Computed values

With r²SCAN, we obtain for Sr2CaAg2 (space group P4/mbm) a volume of 32.8 Å3/atom.
As measured, Tl2Cu(SO4)2·6H2O (P21/c) has a volume of 11.10 Å³/atom (diffraction). With r2SCAN+U, we obtain for Tutton salt Tl2Cu(SO4)2·6H2O a volume of 10.9 Å3/atom.
Calculations on FeCoGaAl (space group I-4m2) with r²SCAN yield a volume of 12.0 Å3/atom.
Calculations on ScAu2Al4 (space group Pnma) with r²SCAN yield a volume of 17.5 Å3/atom.
Calculations on Ca12Ag6Sn (space group Im-3) with r²SCAN yield a volume of 30.3 Å3/atom.
With r²SCAN, we obtain for Mg2Rh3As (space group R-3m) a volume of 15.8 Å3/atom.
With r2SCAN+rVV10, we obtain for C15H14BrMnN2O3S (space group P-1) a volume of 10.6 Å3/atom.
With r²SCAN, we obtain for Sc5HfRh6 (space group Cmmm) a volume of 16.7 Å3/atom.